DFT results

According to r2SCAN, CaSnTeO6 [P312, no. 149] has a total magnetic moment per atom of 0.0 μ_B/atom. At the r2SCAN level, Tb16IrP15 [Im-3m, no. 229] shows an enthalpy of formation of -1.8 eV/atom. At the r2SCAN level, NaInGeSe4 [P21/c] shows an ion-clamped dielectric constant (r²SCAN) of 5.32. According to r2SCAN+rVV10, without spin-orbit coupling, averaged at 300 K, over all directions, Ba2Bi2O5 [P21/c, no. 14] has an average hole effective mass of 1.62 m_0. According to r2SCAN+rVV10, BiCd4O(BO3)3 [Cm, no. 8] has a total magnetic moment per atom of 0.0 μ_B/atom. At the r2SCAN level, MgV2O6 [Pnma, no. 62] shows a shear modulus of elasticity of 36 GPa and an E-modulus of 98 GPa. At the r2SCAN level, a (010) slab of Ca2AlF7 [Pnma, no. 62] shows a valence band maximum below the vacuum level of 9.2 eV. Experiment gives PdAl (Pm-3m) a density of 7.812 g/cm³ (cubic, phase stable above 1128 K, X-ray). According to PBEsol, B2 PdAl [Pm-3m] has a crystallographic density D_x of 7.87 g cm⁻³, a decomposition energy ΔE_d (compound minus competing phases) of 40 meV per atom and a density of states at the Fermi level of 0.31 per eV per atom. At the B3LYP level, Pb7InZr8O24 [P1, no. 1] shows a crystallographic density D_x of 7.40 g cm⁻³ and a decomposition energy ΔE_d (compound minus competing phases) of 90 meV per atom. At the r2SCAN level, a (0001) slab of TiNbC [P3m1, no. 156] shows a surface energy of 2.2 J/m^2. At the PBEsol level, a (10-10) slab of Ti3GaC2 [P63/mmc, no. 194] shows a work function φ of 3.9 eV. According to r2SCAN, the (01-12) surface of Hf2N [P-3m1] has a surface energy of 2.2 J/m^2. According to r2SCAN+rVV10, a (211) slab of Ba [Im-3m, no. 229] has a surface energy of 0.5 J/m^2. At the r2SCAN level, Y2ZrO5 [Pnma, no. 62] shows a shear modulus of elasticity of 75 GPa and an E-modulus of 194 GPa. Experimentally, Mn (P4132) has a band gap of 0 eV (a metal, no gap). According to r2SCAN, hcp Mn [P63/mmc] (no spin) has a calculated VBM–CBM gap of 0.0 eV. At the r2SCAN+U level, PbNi7Ge12O32 [Cm, no. 8] shows a crystallographic density D_x of 6.03 g cm⁻³ and a decomposition energy ΔE_d (compound minus competing phases) of 110 meV per atom.